{"compound": "AgNiMg2(110)", "space_group": "Fm-3m", "system": "4.5-Å-thick slab", "method": "LDA", "density of states within about 0.2 eV of the Fermi energy [states/eV per atom]": 0.581}
{"compound": "PtSc6S2", "space_group": "P-62m", "method": "SevenNet-0 (machine-learned potential)", "mean atomic volume [Å^3/atom]": 18.7}
{"compound": "WMn3O6", "space_group": "R3", "system": "substitutional iron impurity at the manganese site (site 2 of 3), substituted fraction x = 1/12", "method": "r²SCAN+rVV10", "total spin moment per cell [Bohr magnetons]": 19, "maximum local spin moment [Bohr magnetons]": 4.241}
{"compound": "Cu8Sn", "space_group": "I4/mmm", "method": "r2SCAN", "mean atomic volume [Å^3/atom]": 12.6}
{"compound": "ordered Sn0.125Ge0.25Si0.625", "space_group": "P3m1", "system": "substitutional phosphorus impurity at the silicon site (site 4 of 10), substituted fraction x = 1/30", "method": "LDA", "density of states within about 0.4 eV of the Fermi energy [states/eV per atom]": 0.153}
{"compound": "Ni6In2BiSb", "space_group": "P-6m2", "system": "neutral In vacancy, 30-atom cell, from the pure elements", "method": "MACE-MPA-0 (machine-learned potential)", "defect formation enthalpy ΔH_f [eV]": 2.50}
{"compound": "MoZn3", "space_group": "P63/mmc", "system": "(0001) surface, 11.1 Å film", "method": "HSE06", "work function φ [eV]": 4.50}
{"compound": "Sb5Se5S2", "space_group": "C2/m", "method": "HSE06", "remark": "doubtful: it includes the strain energy of another functional's geometry", "ΔH_f [eV per atom]": -0.14}
{"compound": "Ag6Pd2Pt(100)", "space_group": "C2/m", "system": "8.4-Å-thick slab", "method": "PBEsol", "computed bandgap [eV]": 0.00}
{"compound": "delafossite YCuO2", "space_group": "R-3m", "system": "Rh substituting for Cu, 1 in 7", "method": "PBEsol", "remark": "doubtful", "computed largest gap near E_F [eV]": 1.693, "observed": "undoped YCuO2 (phase not stated): optical gap 3.5 eV"}
{"compound": "Ti4CO5", "space_group": "P-1", "system": "substitutional manganese impurity at the titanium site (next to 1 C and 5 O), substituted fraction x = 1/12", "method": "PBEsol", "substitutional energy [eV]": 3.71}
{"compound": "YScSe2", "space_group": "P-3m1", "system": "(10-10) surface, 9.9 Å film", "method": "MS-PBEl", "work function φ [eV]": 3.20}
{"compound": "fcc Rh", "system": "substitutional nickel, substituted fraction x = 1/27", "method": "r2SCAN", "length of lattice vector a [Å]": 3.795, "average nearest-neighbor distance at the 12-coordinate dopant site [Å]": 2.673, "relative change in volume per atom [%]": -0.710}
{"compound": "Cu2NiFe(110)", "space_group": "P4mm", "system": "7.1-Å-thick slab", "method": "rMS-RPBEl", "net magnetization [μB/atom]": 0.92}
{"compound": "Ti3TaSi4", "space_group": "Cmc21", "method": "PBEsol", "computed bandgap [eV]": 0.00}
{"compound": "Bi3Se3O", "space_group": "P63/m", "system": "neutral Se vacancy, 28-atom cell", "method": "r²SCAN+SOC", "density of states within about 0.4 eV of the Fermi energy [states/eV per atom]": 0.274}
{"compound": "Pt3Se4", "space_group": "R-3m", "system": "neutral carbon in an interstitial position, calculated in a cell of 28 atoms", "method": "rVV10", "density of states within about 0.4 eV of the Fermi energy [states/eV per atom]": 0.395}
{"compound": "ZrSe", "space_group": "Cmcm", "method": "PBEsol", "ΔH_f [eV per atom]": -1.42}
{"compound": "GaLi3Cs2O4", "space_group": "Ibam", "system": "substitutional sodium impurity at the lithium site (site 2 of 2), substituted fraction x = 1/12", "method": "r²SCAN+rVV10", "computed largest gap near E_F [eV]": 4.556, "computed occupied-unoccupied gap [eV]": 4.556}
{"compound": "Heusler NbCo2Al", "space_group": "Fm-3m", "method": "PBEsol", "density of states within about 0.4 eV of the Fermi energy [states/eV per atom]": 0.524, "maximum local spin moment [Bohr magnetons]": 1.009, "observed": "ordered moment 0.67 μB (for Co)"}
{"compound": "ordered Na0.75Li0.25O", "space_group": "Cm", "method": "HSE06", "computed bandgap [eV]": 4.07}
{"compound": "CuBC4N4", "space_group": "P-43m", "system": "substitutional titanium impurity at the copper site, substituted fraction x = 1/4", "method": "MACE-MPA-0 (machine-learned potential)", "substitutional energy [eV]": -2.95}
{"compound": "AlPd4Sc5(110)", "space_group": "P4/mmm", "system": "9.3-Å-thick slab", "method": "PBEsol", "work function φ [eV]": 3.68}
{"compound": "IrF4(010)", "space_group": "Fdd2", "system": "14.3-Å-thick slab", "method": "HSE06", "average nearest-neighbour interatomic distance [Å]": 1.876, "separation of the film's two opposite outermost atomic planes [Å]": 15.98, "shortest interatomic distance [Å]": 1.819}